At the LDA level, tetragonal Li₆VBr₇Cl [I4mm] shows a net spin moment of 0.20 μB per atom.
According to PBE, orthorhombic MnCoPdNi intermetallic [Pmm2] has a net spin moment of 1.55 μB per atom.
According to LDA, CrAu4 [I4/m] has a net spin moment of 0.73 μB per atom.
According to r2SCAN, a (110) slab of europium oxide EuO (roughly 9 Å in thickness, outermost Eu sites occupied by Gd) (remark: doubtful) has a net spin moment of 1.76 μB per atom.
At the PBEsol level, L10 PdNi [P4/mmm] shows a net spin moment of 0.53 μB per atom.
At the PBEsol level, a two-dimensional crystal of NiGaS₂BrCl shows a net spin moment of 0.01 μB per atom.
According to LDA, orthorhombic TiRuGe₂O₈ [Imm2] has a net spin moment of 0.13 μB per atom.
At the PBEsol level, the (11-20) surface of CoAg [P-6m2] (9.3 Å film) shows a net spin moment of 0.87 μB per atom.
When CoFe (phase not stated) is measured, the saturation moment per atom is 2.4 μB (293 K). According to PBE, monoclinic CoFe intermetallic [P2/c] has a net spin moment of 2.17 μB per atom.
At the PBEsol level, a (110) slab of L10 CoPt [P4/mmm] (d_slab = 9.4 Å) shows a net spin moment of 1.15 μB per atom.
At the AM05 level, a (10-10) film of PdCrSb2 (about 7 Å thick, with As for the outermost Sb) shows a net spin moment of 0.73 μB per atom.
According to BLYP, a (110) slab of D03 Fe₃Si (d_slab = 5.9 Å) has a net spin moment of 1.53 μB per atom.
At the HSEsol level, rhombohedral titanium bismuth ruthenium oxide TiBiRu₂O₆ [R3] shows a net spin moment of 0.10 μB per atom.
At the HSE06 level, a (001) slab of orthorhombic lithium copper fluoride LiCu₂F₅ [Cmcm] (d_slab = 14.6 Å) shows a net spin moment of 0.25 μB per atom.
At the PBEsol level, a (11-20) slab of hexagonal CoCu intermetallic [P-6m2] (d_slab = 7.4 Å) shows a net spin moment of 0.83 μB per atom.
Experimentally, CrTe (P63/mmc) has a saturation moment per atom of 1.2 μB (extrapolated to 0 K). According to PBE, NiAs-type CrTe has a net spin moment of 1.94 μB per atom.
At the PBE level, the (10-10) surface of RuCo [P-3m1] (6.9 Å film) shows a net spin moment of 0.85 μB per atom.
According to r2SCAN, a (10-10) slab of trigonal PdNi₂ intermetallic [P-3m1] (d_slab = 6.9 Å) has a net spin moment of 0.63 μB per atom.
According to PBE, the (10-10) surface of hcp Ni [P63/mmc] (4.3 Å film) has a net spin moment of 0.71 μB per atom.
At the LDA level, MgNiO2 [R-3m] shows a net spin moment of 0.50 μB per atom.
At the PBEsol level, a two-dimensional crystal of monoclinic NiP₂SnSe₆ [C2] (2 ML) shows a net spin moment of 0.17 μB per atom.
According to PBEsol, CoPd2Ni [Pmmm] has a net spin moment of 0.84 μB per atom.
Experimentally, VMn2Al (Fm-3m) has a saturation moment per atom of 0.4575 μB (polycrystal, 5 K, SQUID VSM magnetisation). According to PBE, Heusler VMn₂Al (remark: doubtful) has a net spin moment of 0.50 μB per atom.
At the r2SCAN level, a (100) slab of orthorhombic cobalt boride Co₃B [Pnma] (d_slab = 7.6 Å) shows a net spin moment of 1.09 μB per atom.